Computed values

We ran MACE-MPA-0 (machine-learned potential) on Cr3 Nb6 V1 Zr2 (space group Cmmm) and found that its formation energy is 0.1 eV/atom.
Experiment gives Al6 Au1 Dy2 Si4 (R-3m) a volume of 19.61 Å³/atom (293 K, diffraction). We ran r²SCAN on Al6 Au1 Dy2 Si4 (space group R-3m) (remark: not the ground state) and found that its volume is 20 Å³/atom.